Computed values

Crystal	Space group	System	Method	Remark	Result	measured
HfVO4	Pmc21	-	DFT (PBEsol)	-	density of states within about 0.4 eV of the Fermi level 0.229 states/eV per atom; spin polarisation near the Fermi level 76.47 %; largest spin moment on one atom 1.002 μB	-
Al₃In₂GaSe₆	-	two-dimensional (2D) nanosheet	HSE03	-	calculated band gap 2.67 eV	-
InSe	Pnnm	-	DFT (PBE)	-	formation energy -0.48 eV per atom	InSe (R3m): formation enthalpy = -118 kJ/mol (at 298 K)
O1-NiO2	P-3m1	Au substituting for Ni, under -0.5% of biaxial strain in the (0001) plane, 1 in 9	PBE+D3(BJ)	-	lattice constant a 2.804 Å; lattice constant c 4.420 Å; mean distance from the doped site to its 6 nearest neighbours 2.005 Å; change in volume per atom 0.278 %	-
zinc-blende SiGe	F-43m	-	PET-OMAD-S (machine-learned potential)	-	shear modulus (Hill average) 46.37 GPa; Young's modulus (Hill average) 115.7 GPa; elastic constant C11 120.8 GPa; elastic constant C12 54.36 GPa; elastic constant C44 57.97 GPa; Poisson's ratio (Hill average) 0.248	-
MgCdSe2	P3m1	(11-20) surface, 6.4 Å film	DFT-LDA	-	calculated band gap 2.25 eV	-
rutile CrO2	P42/mnm	-	PET-OMat-S (machine-learned potential)	-	volume 10.0 Å³ per atom	volume = 9.50 Å³/atom (diffraction)
hexagonal InGaO₃	P6₃/mmc	(10-10) surface plane, 5.8 Å thick layer	DFT (PBEsol)	-	electron affinity 5.04 eV	-
monoclinic GaAlO₃	C2/m	-	r2SCAN+D4	doubtful: it includes the strain energy of another functional's geometry	formation energy -2.78 eV per atom	-
MgCuAl₂	Cmcm	-	rev-vdW-DF2	-	density of states within about 0.2 eV of the Fermi level 0.269 states/eV per atom	-
ordered Mg₀.₅Zn₀.₅O	P-4m2	substitutional Ag on the Mg site (Ag_Mg), 1/8 substitution	MACE-MPA-0+D3(BJ) (machine-learned potential)	-	substitution energy 5.84 eV	-
Mg3La	Fm-3m	-	r2SCAN meta-GGA	-	volume 26.2 Å³ per atom	volume = 26.16 Å³/atom (diffraction)